DFT results

rVV10 gives Zr2Ga (I4/mcm) an a of 6.748 Å and a c-axis length of 5.468 Å. In the lab, it shows a = 6.708, c = 5.437 Å (diffraction).